With TM, we obtain for PtAg3 (Pm-3m) a D(E) averaged from about 0.4 eV below to about 0.4 eV above EF of 0.340 states/eV per atom. With HSE, we obtain for an Y substitutional on Sr (Y(Sr)) in monoclinic Sr2CaWO6 (P21/c) (1-in-8 replacement) (remark: doubtful: the run may have ended in a false, metastable or unconverged electronic or spin state) a calculated largest spacing between adjacent energy levels near the Fermi level of 4.704 eV and a calculated electronic gap between occupied and empty levels of 0.000 eV. In experiments on undoped Sr2CaWO6 (P21/c), the optical gap is 3.6 eV (at room temperature, from the onset of optical absorption). Calculations on a neutral W-on-Ge antisite (next to 9 Mo and 1 W) in WMo9Ge6 (C2) (32-atom cell) with r2SCAN+SOC yield a D(E) averaged from about 0.4 eV below to about 0.4 eV above EF of 0.628 states/eV per atom. Calculations on tetragonal ZrTi2Fe3 (P4/mmm) with HSE yield a D(E) averaged from about 0.2 eV below to about 0.2 eV above EF of 0.172 states/eV per atom. Calculations on the (11-20) surface of AgAlS2 (R-3m) (12.3 Å film) with r²SCAN yield an ionization potential of 6.06 eV. Calculations on a neutral Sr interstitial in Sr2NiH5 (I4mm) (32-atom cell) with AM05 yield a D(E) averaged from about 0.4 eV below to about 0.4 eV above EF of 0.229 states/eV per atom, a spin polarisation of the electronic states near the Fermi level of -4.55 % and a largest local magnetic moment (spin contribution) of 0.238 μ_B. With HSE, we obtain for KAcCl4 (P4/mmm) a calculated largest spacing between adjacent energy levels near the Fermi level of 5.867 eV and a calculated electronic gap between occupied and empty levels of 5.867 eV. With GLLB-SC, we obtain for monoclinic Tl2HgSnS4 (C2) a CBM effective mass of 0.57 m0. With HSE, we obtain for neutral interstitial O (O(i)) in rhombohedral Ga6AlAsSb6 (R3m) (pure-element reservoirs, 42-atom supercell) (remark: doubtful: it includes the strain energy of another functional's geometry) a defect formation energy of -1.91 eV. Calculations on the (11-20) facet of trigonal BeCdHgS3 (P3m1) (slab thickness = 7.8 Å) with GGA-PBEsol yield a surface energy per unit area of 0.19 J m-2. With r²SCAN, we obtain for the (10-11) facet of rhombohedral VW8Mo4 (R-3m) (slab thickness = 3.8 Å) a surface energy per unit area of 3.58 J m-2. Calculations on orthorhombic SrSnS2 (Pmn21) with HLE17 yield a calculated Eg of 1.32 eV. With mTASK, we obtain for Ta substituting for Ti (site 2 of 2) in TiSi3C4 (P3m1) (12.5% Ta) a total spin magnetic moment of the cell of 1 μ_B and a largest local magnetic moment (spin contribution) of 0.162 μ_B. Calculations on cubic ordered CaSi0.5Ge0.5O3 (Fm-3m) with r2SCAN+D3(BJ) (remark: doubtful: it includes the strain energy of another functional's geometry) yield a formation energy per atom of -2.79 eV/atom. Calculations on the (110) surface of Fe5PtPd4 (P4/mmm) (7.6 Å film) with HSE (remark: doubtful: the k-mesh, or the interpolation on it, may be too coarse) yield a work function Φ of 4.41 eV. With GGA-PBEsol, we obtain for Y4NbN5 (I4) a cell volume per atom of 13.3 Å³ per atom. With HSE, we obtain for the (0001) facet of trigonal Na3ScBr6 (P-31c) (slab thickness = 12.9 Å) an ionization potential of 8.42 eV. Calculations on Mg2Ge (P-62m) with GGA-PBEsol yield a formation energy per atom of -0.24 eV/atom. Experimentally, Mg2Ge (Fm-3m) has a formation enthalpy of -0.3979 eV/atom (298 K). With BLYP, we obtain for the (110) surface of Fe5Al4Si (P4/mmm) (8.0 Å film) a calculated Eg of 0.00 eV. With r²SCAN, we obtain for a Sn substitutional on Cr (Sn(Cr)) in AlB2-type chromium diboride (1-in-8 replacement) a D(E) averaged from about 0.4 eV below to about 0.4 eV above EF of 0.320 states/eV per atom, a spin polarisation of the electronic states near the Fermi level of 45.27 %, a total spin magnetic moment of the cell of 14.99 μ_B and a largest local magnetic moment (spin contribution) of 2.365 μ_B. Calculations on a neutral Cu-on-Sn antisite defect (Cu(Sn)) in tetragonal Pd2CuSn (P4/mmm) (pure-element reservoirs, 32-atom supercell) with HSE (remark: doubtful: it includes the strain energy of another functional's geometry) yield a defect formation energy of 0.59 eV. Calculations on tetragonal Hf4AgPd3Cu4 (I4mm) with HSE yield a D(E) averaged from about 0.4 eV below to about 0.4 eV above EF of 0.322 states/eV per atom and a mixing energy relative to HfPdCu and HfAgCu in the P4/mmm structure of -18.38 meV/atom. With r2SCAN+rVV10, we obtain for a neutral native Zr interstitial (Zr(i)) in monoclinic ordered ZrSnS3.5Se0.5 (Pm) (pure-element reservoirs, 24-atom supercell) (remark: doubtful: it includes the strain energy of another functional's geometry) a defect formation energy of -3.38 eV. Calculations on the (100) surface of CrRu3 (Imm2) (4.0 Å film) with HSE (remark: doubtful: it includes the strain energy of another functional's geometry) yield a surface energy per unit area of 3.17 J m-2. With optB88-vdW, we obtain for Mg2Hf2SbAs (Cmcm) a D(E) averaged from about 0.4 eV below to about 0.4 eV above EF of 0.427 states/eV per atom. Calculations on the (11-20) surface of HfNbCN (P3m1) (7.8 Å film) with MS1 (remark: doubtful: it includes the strain energy of another functional's geometry) yield a surface energy per unit area of 2.94 J m-2. With r2SCAN+D3(BJ)-ATM, we obtain for the (110) facet of tetragonal Ag2SiAs2 (I-42d) (slab thickness = 14.4 Å) (remark: doubtful: it includes the strain energy of another functional's geometry) a surface energy per unit area of 0.66 J m-2. With SOGGA, we obtain for the (001) facet of monoclinic Ti5O2 (C2/c) (slab thickness = 13.4 Å) a D(E) averaged from about 0.2 eV below to about 0.2 eV above EF of 0.776 states/eV per atom. With HSE03, we obtain for the (101) surface of La4PdNi (P4/mcc) (9.5 Å film) (remark: doubtful: it includes the strain energy of another functional's geometry) a surface energy per unit area of 0.74 J m-2. Calculations on Rb2CaSn (Cmcm) with SG4 yield a formation energy per atom of -0.06 eV/atom. Calculations on orthorhombic HfAu5 (Cmmm) with HISS yield a D(E) averaged from about 0.2 eV below to about 0.2 eV above EF of 0.332 states/eV per atom. Calculations on the (110) surface of MoCo2Al (P4/mmm) (5.7 Å film) with DFT-LDA (remark: doubtful: it includes the strain energy of another functional's geometry) yield a surface energy per unit area of 3.11 J m-2.